crystal; symmetry; system; theory; remark; calculated minimum vertical band gap [eV]; experiment
ordered Sc0.5Al0.5N; P4/mmm; ε_biax = +1.6% in the (100) plane, all other strains zero; GW (G0W0 from PBEsol); -; 1.774; -
Cd3SeTe2; Imm2; -1.5% (010) biaxial strain; DFT (LDA); -; 0.210; -
AlN; F-43m; on the lattice of GaN; hybrid DFT (HSE06); -; 5.023; AlN (F-43m): smallest direct gap = 5.93 eV (film, spectroscopic ellipsometry)
zinc-blende GaN; F-43m; ε_biax = +2.4% in the (001) plane, all other strains zero; GW (G0W0 from PBE); -; 2.448; unstrained GaN (cubic, F-43m): band gap = 3.3 eV
Cd5ZnS6 (cadmium zinc sulfide); R3; -1% (0001) biaxial strain; DFT (PBEsol); -; 1.172; -
TlGeI3; R3m; lattice parameters set to CsGeI3 values; WC; -; 0.832; -
tetragonal BaTiO3; -; -2.4% (110) biaxial strain; hybrid DFT (HSE06); -; 3.579; unstrained BaTiO3 (tetragonal, P4mm): smallest direct gap = 3.05 eV (single crystal, 298 K, from k^2 extrapolation, optical absorption edge)
ordered HfS1.5Se0.5; P3m1; ε_biax = +3% in the (0001) plane, all other strains zero; hybrid DFT (HSE06); -; 2.319; -
Ba2BiTaO6 (barium bismuth tantalum oxide); R-3; -; B3LYP+D3(BJ)-ATM; -; 4.061; Ba2BiTaO6 (R-3): band gap = 3.2 eV (film, 40 nm, optical absorption)
ordered Sn0.4Ge0.6Te; C2/m; ε_biax = +1.5% in the (001) plane, all other strains zero; DFT (PBEsol); doubtful: the gap is so narrow that the bands may be crossed or inverted; 0.158; -
LaLuO3; P3m1; +2% biaxial strain in the (0001) plane; WC; -; 4.291; LaLuO3 (Pnma): optical gap = 5.6 eV (at an unstated temperature, on a single crystal)
Li3As (lithium arsenide); P6_3/mmc; -; DFT (PBE); -; 1.691; -
rock-salt NaF; Fm-3m; -; DFT (PBE); -; 6.088; band gap = 11.5 eV (approximate value)
BiCl (bismuth chloride); C2/m; -; r2SCAN+D3(BJ); -; 0.835; -
antifluorite Rb2Se; Fm-3m; at 1 GPa; HSE06@PBE; -; 3.137; -
Na2H3CO4F; P21/m; +2% biaxial strain in the (010) plane, other dimensions held; DFT (PBEsol); -; 4.962; -